Calculated properties

Mg2SnSiN4 (I-4), neutral Si-on-Sn antisite, 32-atom cell
functional: HSE06@PBE
calculated largest gap near E_F: 3.535 eV
calculated E_gap (HOMO-LUMO): 3.535 eV

luzonite-type GaIn₃As₄ (P4̄3m), neutral Ga on the As site, supercell size: 32 atoms
functional: DFT-PBEsol
remark: doubtful: the moment doesn't fit the electron count, so bands are partly filled on this k-mesh
total spin moment m_s of the cell: 0.794 Bohr magnetons
maximum site-projected spin moment: 0.105 Bohr magnetons

ZnCdO₂ (P4/mmm)
functional: MACE-MPA-0 (machine-learned potential)
mean atomic volume: 12.1 Å^3/atom

GaAlIn₂Sc₄N₈ (Fmm2)
functional: DFT-PBEsol
remark: doubtful
harmonic mean of the directional hole effective masses: 0.588 m_0

Pt2Pd2GeSn (Pmmm), In substituting for Pd, 12.5% In
functional: DFT (r2SCAN)
a-axis lattice constant: 4.105 Å
b: 3.812 Å
c-axis length: 7.005 Å
avg. dopant–NN distance (9 neighbors): 2.804 Å
volumetric strain based on volume per atom: 1.880 %

ZnSiS₃, freestanding sheet
functional: PBE+D3(BJ)
remark: doubtful
E_vac − E_F: 6.35 eV

ScF3 (R-3c)
functional: DFT-PBE
remark: doubtful: the cell may not be fully relaxed
mean atomic volume: 16.6 Å^3/atom
expt.: ScF3 (Pm-3m): volume 16.15 Å³/atom (300 K, diffraction)

trigonal tellurium, (0001) facet, 11.9 Å thick layer
functional: PET-OMat-S (machine-learned potential)
E_surf: 0.32 J m⁻²

YSc2InN4 (I4/mmm)
functional: PET-OMAD-S (machine-learned potential)
elastic modulus C44: 117.1 GPa

BiSbSeTe2 (R3m), sheet, 1 layer
functional: PBE+D3(BJ)
remark: doubtful
IP: 5.14 eV

polar orthorhombic zirconium(IV) oxide, neutral O vacancy (4-fold site), O-rich case, periodic cell with 24 atoms
functional: DFT (LDA)
remark: doubtful: it includes the strain energy of another functional's geometry
E_f: 6.52 eV

Ti₂ZrHf₂N₅ (Imm2), substitutional C on the N site (site 4 of 5), dopant: C, 20%
functional: DFT (r2SCAN)
a-axis lattice constant: 3.150 Å
b: 4.474 Å
c-axis length: 15.72 Å
avg. dopant–NN distance (6 neighbors): 2.196 Å
volumetric strain based on volume per atom: 1.395 %

Mg2STe (Pmn21)
functional: DFT-PBEsol
formation enthalpy: -1.08 eV/atom

ZnSiN₂ (zinc silicon nitride) (R3m), substitutional Cu on the Zn site, site fraction 1/7
functional: PBE+D3(BJ)
a-axis lattice constant: 3.044 Å
c-axis length: 15.61 Å
avg. dopant–NN distance (4 neighbors): 1.978 Å
volumetric strain based on volume per atom: -0.678 %

NbCuO₃ (R3̄c), (112̄0) facet, 5.1 Å thick layer
functional: DFT-PBE
electron affinity: 4.15 eV

antifluorite dilithium sulfide (Fm3̄m), (111) facet, 9.9 Å thick layer
functional: DFT-PBEsol
calculated direct band gap: 3.572 eV

GaCuSSe (Cc), neutral Se vacancy, biaxially strained by +0.75% in the (001) plane (tetragonal {001}), cell of 32 atoms
functional: DFT (r2SCAN)
calculated largest gap near E_F: 0.927 eV
calculated E_gap (HOMO-LUMO): 0.927 eV
expt.: undoped GaCuSSe (I-42d): optical gap 1.92 eV (temperature not clearly stated, probably 77 K, absorption)

rutile germanium(IV) oxide
functional: HSE06@PBE
calculated largest gap near E_F: 3.427 eV
calculated E_gap (HOMO-LUMO): 3.427 eV
expt.: band gap 4.68 eV (rutile)

MoWO₄ (P6̄m2), substitutional Sc on the W site, site fraction 1/4
functional: PBE+D3(BJ)
remark: doubtful: the moment doesn't fit the electron count, so bands are partly filled on this k-mesh
total spin moment m_s of the cell: 0.552 Bohr magnetons
maximum site-projected spin moment: 0.092 Bohr magnetons

AlGa₂PAs₂ (Imm2), (010) facet, 17.8 Å thick layer
functional: HSE06@PBE
electron affinity: 4.03 eV

Pd2As (P-62m), (10-10) surface, 5.8 Å film
functional: DFT (r2SCAN)
mean distance to the closest neighbouring atom: 2.511 Å
z_max − z_min of the slab's atomic positions: 4.096 Å
minimum nearest-neighbour distance: 2.483 Å

zinc blende ZnO, neutral Zn vacancy, supercell size: 32 atoms
functional: DFT-PBE
average outward relaxation of the first-neighbor shell around the defect: 0.207 Å
maximum host-atom displacement: 0.207 Å

MgGeP₂ (magnesium germanium diphosphide) (Pna2₁), (010) facet, 12.2 Å thick layer
functional: hybrid DFT (HSE06)
electron affinity: 3.80 eV

AlGa₃P₂As₂ (Cm)
functional: HSE06@PBE
calculated electronic band gap: 1.82 eV

Ga₂TeSe (P3̄m1), freestanding sheet, layer count 3
functional: r²SCAN+D3(BJ)
remark: doubtful
IP: 5.10 eV

Co (cobalt metal), (001)-oriented slab, with a thickness of about 10 Å
functional: DFT (r2SCAN)
N(E) within ~0.2 eV of E_F: 0.699 states/eV per atom
electron spin polarization in an energy window around E_F: -60.59 %
maximum site-projected spin moment: 2.006 Bohr magnetons

InSb (indium monoantimonide), (110) facet, 9.2 Å thick layer
functional: revPBE
IP: 4.37 eV
expt.: ionisation energy 4.77 eV (single crystal, (110) face, 300 K, p-type, 5e14 cm-3, photoelectric emission)

wurtzite zinc telluride (P6₃mc), (101̄0) facet, 11.3 Å thick layer
functional: WC
electron affinity: 3.71 eV
expt.: ZnTe (zincblende, F-43m): electron affinity 3.53 eV

HP3-silicon(IV) sulfide
functional: DFT-PBE
mean atomic volume: 23.2 Å^3/atom
expt.: volume 21.34 Å³/atom (diffraction)

WSi2, (110) film, about 11 Å thick, with Mo for the outermost W
functional: DFT-PBEsol
mean distance to the closest neighbouring atom: 2.540 Å
thickness between the outermost atoms: 9.084 Å
nearest-neighbour distance from a substitution site to the rest of the slab: 2.498 Å

AlGaInN₃ (P3m1), neutral N vacancy (next to 3 Ga and 1 In), supercell size: 24 atoms
functional: hybrid DFT (HSE06)
remark: doubtful
total spin moment m_s of the cell: 0.500 Bohr magnetons
maximum site-projected spin moment: 0.064 Bohr magnetons

wurtzite gallium monoarsenide (P6₃mc), (101̄0) facet, 6.9 Å thick layer
functional: DFT-PBE
IP: 4.93 eV
expt.: GaAs (F-43m): ionisation energy 5.47 eV (vacuum-cleaved surface)